Compound; Space group; Case; Method; Remark; Result; measured
CuPt-ordered AsGa₂P; R3m; (11-20) facet, 9.8 Å thick; GGA-PBE; -; E_vac − E_CBM 4.18 eV; -
Ge₈Si₇Sn; P1; Sb dopant on a Si site (Sb_{Si}) (site 2 of 7), 1/14 substitution; GGA-PBEsol; -; "computed max. energy gap near EF 0.205 eV; computed electronic gap between occupied and empty levels 0.000 eV"; -
Hf₃S₇SeZr; P1; Y dopant on a Hf site (Y_{Hf}) (site 2 of 3), 1/6 substitution; PET-OMat-S (machine-learned potential); doubtful: it includes the strain energy of another functional's geometry; substitution energy E_sub 0.55 eV; -
NaLiO; P63/mmc; neutral Na vacancy, 24-atom cell, from the pure elements; rSCAN; doubtful: it includes the strain energy of another functional's geometry; defect formation energy 2.79 eV; -
AlB2-type VB2; P6/mmm; C substituting for B, 1 in 16; GGA-PBEsol; -; density of states within about 0.4 eV of the Fermi energy 0.426 states/eV per atom; -
InSb₃Te₆; R3m; Cl dopant on a Te site (Cl_{Te}) (site 2 of 6), 1/24 substitution; PBE+D3(BJ); -; substitution energy E_sub -0.52 eV; -
MgGeN₂ (magnesium germanium nitride); P3m1; (11-20) facet, 9.6 Å thick; PBE+D3(BJ); -; computed band gap 0.82 eV; MgGeN2 (Pna21): band gap 4.28 eV (film, optical transmittance)
M-yttrium tantalate; -; (010) facet, 16.6 Å thick; GGA-PBE; -; "mean distance to the closest neighbouring atom 1.957 Å; geometric slab thickness excluding atomic radii 15.81 Å; minimum nearest-neighbour distance 1.861 Å"; -